Computed values

With r²SCAN, we obtain for Al1 Fe1 Mn1 O4 (Imma) a formation energy per atom of -2.35 eV/atom.

When Al2 H8 Mg1 (P-3m1) is measured, the formation enthalpy is -80.33 kJ/mol, or -0.07569 eV/atom (powder, Calvet microcalorimetry). With r2SCAN+rVV10, we obtain for Al2 H8 Mg1 (P-3m1) a formation energy per atom of -0.08 eV/atom.